[BEEF-vdW] CaAuLi (space group Imm2), at 4.5 GPa: atomic volume = 20.8 A^3/atom
[BLYP] Ba₃Au₂Zn₂As₄ (space group P3̄m1), +3% uniaxial deformation along [11̄00]: strain energy = 5.054 meV/atom, applied uniaxial stress (σ > 0 for tension) = 1.987 GPa
[optPBE-vdW] BeO (space group P42/mnm), +1.5% biaxial strain in the (110) plane: atomic volume = 7.5 A^3/atom; vs expt.: unstrained BeO (P42/mnm): volume = 6.97 Å³/atom (diffraction)
[PET-OMat-S (machine-learned potential)] Ag₂HgPbTe₄ (space group I4̄2m): atomic volume = 35.9 A^3/atom
[r²SCAN] K₂RbBiF₆ (space group R3), +2% equibiaxial strain in (112̄0) (remark: without LO-TO splitting): maximum zone-center phonon frequency (no LO-TO splitting) = 423 cm⁻¹
[HSE] LaAg2GeSi (space group I4mm), +1.2% biaxial strain in the (001) plane: density of states N(E) averaged over approximately EF ± 0.2 eV = 0.217 states/eV per atom, strain energy = 3.003 meV/atom, mean biaxial stress (tension positive) = 1.765 GPa
[GGA-PBEsol] SrNiTeO6 (space group P312), +2.4% biaxial strain in the (0001) plane (remark: without LO-TO splitting): maximum zone-center phonon frequency (no LO-TO splitting) = 661 cm⁻¹
[r²SCAN] Mg3V2O8 (space group Cmce), +1.5% biaxial strain in the (100) plane: a = 5.973 angstrom, unit-cell parameter b = 11.61 angstrom, cell length c = 8.414 angstrom, ρ = 3.447 g/cm3, avg. NN distance rNN = 1.796 angstrom, shortest O–neighbor distance in the first coordination shell = 1.695 angstrom; vs expt.: Mg3V2O8 (orthorhombic, Cmce): a = 6.065, b = 11.442, c = 8.316 Å (powder XRD, on the paper's own axes); unstrained Mg3V2O8 (orthorhombic, Cmce): density = 3.473 g/cm³ (calculated from unit cell, X-ray)